As measured, bulk RuAl (Pm-3m) has a band gap of 0 eV (metallic, no gap). DFT-r2SCAN predicts that B2 RuAl(110) surface (Pm3̄m) (6.3 Å slab) has a calculated VBM–CBM gap of 0.0 eV.
DFT-HSE06 gives GaB₅N₅As (P1) a calculated VBM–CBM gap of 0.0 eV.
PBEsol0 predicts that YIn₂AlN₄ (Cm) has a calculated VBM–CBM gap of 3.1 eV.
Experimentally, bulk Ag2Se (P212121) has a band gap of 0.07 eV (approximate). HSE03 gives β-Ag₂Se(100) surface (9.0 Å slab) a calculated VBM–CBM gap of 1.8 eV.
DFT-PBE gives ordered Ba₀.₇₅Sr₀.₂₅Pb (Cm) a calculated VBM–CBM gap of 0.0 eV.
In experiments on bulk MgTa2O6 (P42/mnm), the band gap is 4.28 eV (absorption edge in optical transmission). HSE06@PBE predicts that the (001) surface of MgTa2O6 (P42/mnm) (18.5 Å film) has a calculated VBM–CBM gap of 4.7 eV.
DFT-PBEsol predicts that LiAgGa₂S₄ (Fmm2) has a calculated VBM–CBM gap of 1.4 eV.
DFT-PBEsol predicts that Cd₅S₃SeTe(112̄0) surface (R3m) (4.2 Å slab) has a calculated VBM–CBM gap of 2.0 eV.
DFT-r2SCAN gives TaWN₂(112̄0) surface (P6̄m2) (7.2 Å slab) a calculated VBM–CBM gap of 0.0 eV.
DFT-PBEsol predicts that TiRuNb2O8 (C222) has a calculated VBM–CBM gap of 0.0 eV.
Experiment gives bulk SiO2 (P42/mnm) an optical gap of 8.75 eV (single crystal, 290 K, optical absorption threshold). HSE06@PBE predicts that the (101) surface plane of stishovite (SiO₂) (4.5 Å slab) has a calculated VBM–CBM gap of 7.2 eV.
HSEsol gives NaLi₂Sc₃N₃Cl₃ (Cm) a calculated VBM–CBM gap of 4.7 eV.
Experimentally, bulk LiBiO3 (Pccn) has an optical gap of 1.63 eV (diffuse reflectance). DFT (LDA) predicts that the (11-20) surface of LiBiO3 (R-3c) (5.4 Å film) has a calculated VBM–CBM gap of 0.3 eV.
Experiment gives bulk CoAl (Pm-3m) a band gap of 0 eV (metallic, no gap). WC gives B2 CoAl(110) surface (7.9 Å slab) a calculated VBM–CBM gap of 0.0 eV.
HSE06@PBE predicts that the (001) surface of Ge2Si (C2/c) (6.5 Å film, hydrogen-capped) has a calculated VBM–CBM gap of 1.8 eV.
HSE06@PBE predicts that KNa2N9 (C2/m) has a calculated VBM–CBM gap of 5.4 eV.